Simulation summary

compound, symmetry, case, functional, computed Eg [eV], expt.
NbKTe₂, P6̄m2, -, HSE, 0.9, -
TlLi₂SbO₄, I4̄2m, on the lattice of Li2TlAsO4, HSE, 2.4, -
half-Heusler PdYSb, -, -, MS1, 0.3, -
Cu₂ScYGe₂, P3m1, -, LDA, 0.0, -
Ga2Al3P2Sb3, R3m, at 3 GPa, LDA, 0.4, -
Nb8Tl, Fmmm, -, HSE, 0.0, -
Pd₂Nb, Immm, -2% biaxial strain in the (100) plane, HSE, 0.0, -
AgV₅, Cmmm, -, HSE, 0.0, -
GaPdSc, Cmcm, -, HSE, 0.0, -
Ag2ScInS4, I-4, +1.2% shear strain between [001] and [100], HSE, 2.6, -
CuCoW, Imm2, on the lattice of WCoPt, HSE, 0.0, -
PdNa₂C₂, P3̄m1, -3.6% uniaxial strain along [0001], GGA-PBEsol, 0.5, "unstrained PdNa2C2 (P-3m1): smallest direct gap 2.09 eV (powder, diffuse reflectance)"
LuH2Cl, R-3m, -, r²SCAN+D3(BJ), 1.9, -
SnHgCuNaSe₄, I4̄, -, HSE, 1.0, -
ZrSi, F-43m, -, r²SCAN, 0.2, "ZrSi (phase not stated): band gap 0 eV (metallic, no gap)"
AlCu₂Mo, Cmmm, -, HSE, 0.0, -